First-principles data

formula  space group  system  functional  remark  result  measured
alpha-ThSi2-type LaSi2  I41/amd  (100) surface, 4.3 Å film  DFT (PBE)  -  work function Φ 2.92 eV  -
ordered PbSe₀.₅Te₀.₅  R3̄m  (112̄0) facet, thickness t = 4.5 Å  DFT (PBE)  -  average distance from each atom to its closest neighbor 2.909 angstrom; film thickness t from the outermost nuclear positions 2.417 angstrom; minimum atomic pair distance r_min 2.857 angstrom  -
WGeSi  Fmm2  -  MACE-MPA-0 (machine-learned potential)  without LO-TO splitting  highest optical phonon frequency at Γ 334 cm^-1  -
ZrSnHf₂Si₂O₁₂  C2  -  DFT (PBE)  doubtful: it includes the strain energy of another functional's geometry  ΔH_f -2.76 eV/atom  -
SrRuO₃  Cmcm  -  DFT-LDA  -  density of states N(E) averaged over approximately E_F ± 0.4 eV 0.624 states/eV per atom  -
ordered In₀.₅Al₀.₅N  Pmc2₁  (010) facet, thickness t = 11.6 Å  DFT (PBE)  -  average distance from each atom to its closest neighbor 1.954 angstrom; film thickness t from the outermost nuclear positions 9.412 angstrom; minimum atomic pair distance r_min 1.895 angstrom  -
AgP₂BiSe₆  R3̄  ultrathin sheet, 3-layer-thick film  PBE+D3(BJ)  doubtful  ionization potential (IP) 5.56 eV  -
CuAl2-type FeSn₂  -  (101) facet, thickness t = 10.2 Å  WC  not the ground state  density of states N(E) averaged over approximately E_F ± 0.2 eV 0.704 states/eV per atom; spin polarization near E_F -36.83 %; largest single-site spin moment (m_max) 2.119 μB  -
ordered Hf₀.₅Zr₀.₂₅Ti₀.₂₅NBr  Fmm2  ultrathin sheet, 2-layer-thick film  HSEsol  -  calculated bandgap energy 2.25 eV  -
ZrVSe₄  Pc  neutral vanadium interstitial, cell size N_atoms = 24  DFT (PBEsol)  -  density of states N(E) averaged over approximately E_F ± 0.4 eV 0.435 states/eV per atom; spin polarization near E_F 68.30 %; total spin magnetic moment of the cell 8.933 μB; largest single-site spin moment (m_max) 1.762 μB  -
cubic BAs  F4̄3m  -  HSE06@PBE  -  calculated bandgap energy 1.83 eV  band gap = 1.82 eV (cubic (zinc blende), single crystal, 300 K, UV-visible absorption)
BaSrHf2O6  Fm-3m  -  DFT (PBE)  doubtful  reciprocal of the direction-averaged inverse hole effective mass 1.261 m_e  -